Computed values

compound, symmetry, system, method, mean atomic volume [Å³ per atom], experiment
rutile titania, No. 136, -, SCAN, 10.4, volume 10.39 Å³/atom (diffraction)
RbLaTiO₄, No. 107, ε_biax = -1.6% in the (100) plane, GGA-PBEsol, 15.8, -
tetragonal hafnium dihydride, -, -, rev-vdW-DF2, 8.6, volume 8.79 Å³/atom (diffraction)
Mo4S4SeTe3, Pm, -, PET-OMat-S+D3(BJ) (machine-learned potential), 20.7, -
GaTiTaO₆, No. 102, -, MACE-MPA-0 (machine-learned potential), 11.0, -
SnSiO4, Cmmm, at 8 GPa, GGA-PBEsol, 9.6, -
Ca₃LaSi₈, No. 115, -, optB88-vdW, 21.4, -
SrZn2As2, P-3m1, -, GGA-PBEsol, 21.8, -
TiPtTe4, P2/m, at 6 GPa, PBE+D3(BJ), 23.2, -
ordered Ta₀.₅Nb₀.₅W, No. 216, -, GGA-PBE, 16.9, -
anhydrite (CaSO4), Cmcm, -4.5% biaxial strain in the (010) plane, PET-MAD-S 1.6 (machine-learned potential), 11.9, unstrained CaSO4 (Cmcm): volume 12.63 Å³/atom (diffraction)
MgZnGa₄O₈, No. 216, ε_biax = -1.2% in the (110) plane, SevenNet-l3i5 (machine-learned potential), 10.6, -
Sr₂TiNbO₆, No. 123, -, GGA-PBE, 12.8, -
WAg, R-3m, -, PET-OMat-S (machine-learned potential), 16.7, -
K₂TaNbO₆, No. 123, uniaxial [100] strain of +4.5%, r2SCAN+SOC, 13.1, -
Sc₂CaHfO₆, No. 148, under 3 GPa pressure, GGA-PBEsol, 12.9, -